At the r2SCAN level, K4Na2Ni2O5 [P42/mnm] shows a largest spin moment on one atom of 1.390 μB. According to r²SCANh, La2FeScO6 [R-3] (remark: not the ground state) has a largest spin moment on one atom of 4.034 μB. At the r2SCAN level, Ca2HfVO6 [P4/mmm] (remark: doubtful) shows a largest spin moment on one atom of 0.761 μB. At the r2SCAN level, LaCoF6 [P42/mcm] shows a largest spin moment on one atom of 3.250 μB. According to PBEsol, Pr2CdTiO6 [Fm-3m] has a largest spin moment on one atom of 2.021 μB. According to r2SCAN, Mn4Hg3Pd [Im-3m] has a largest spin moment on one atom of 3.986 μB. At the PBE level, MnZnCl2Br2 [C2/m] shows a largest spin moment on one atom of 4.322 μB. At the PBEsol level, molybdenum diselenide [Pa-3] (remark: doubtful) shows a largest spin moment on one atom of 1.391 μB. At the HSEsol level, TiV3O6 [R3] shows a largest spin moment on one atom of 1.762 μB. According to PBE, V3Cu3B [Fd-3m] has a largest spin moment on one atom of 0.000 μB. According to PBEsol, corundum-type chromia (-3% biaxial strain in the (0001) plane, other dimensions held) has a largest spin moment on one atom of 2.290 μB, an energy relative to the unstrained cell of 25.56 meV/atom and a mean in-plane stress, positive in tension of -14.68 GPa. Measurements on unstrained Cr2O3 (R-3c) find an ordered moment of 2.8 μB (for Cr, 4.2 K). At the PBE level, Ba8FeRh4 [Pm-3m] shows a largest spin moment on one atom of 2.820 μB. At the PBE level, VO2 [Pnma] shows a largest spin moment on one atom of 1.035 μB. At the PBE level, Rb2MnS2 [Ibam] (on the lattice of Rb2MnSe2) shows a largest spin moment on one atom of 4.148 μB. At the PBE+U level, CsZnVO4 [Pna21] shows a largest spin moment on one atom of 0.000 μB. According to PBE, ScLaBiFeO6 [R3] (+2.4% biaxial strain in the (0001) plane, other dimensions held) has a largest spin moment on one atom of 4.119 μB. According to PBE, MnV2C2 [Pbam] has a largest spin moment on one atom of 1.250 μB. According to r2SCAN, Li5V2O6 [Cc] has a largest spin moment on one atom of 1.700 μB. According to PBE, Rh3Co2Sn2P [Pbam] has a largest spin moment on one atom of 0.000 μB. At the LDA+U level, H2NiO2 [P-3m1] shows a largest spin moment on one atom of 1.769 μB. When it is measured, the ordered moment is 2 μB (beta, brucite type, powder, for Ni, neutron diffraction). At the rSCAN level, CoNb2O6 [P42/mnm] shows a largest spin moment on one atom of 2.654 μB. According to PBEsol, Sr2FeO3F [P4/nmm] has a largest spin moment on one atom of 3.287 μB. According to r2SCAN, Sr4VMo2O12 [P-1] has a largest spin moment on one atom of 0.950 μB. At the r2SCAN level, K2Bi2Co2O7 [C2/m] shows a largest spin moment on one atom of 2.870 μB.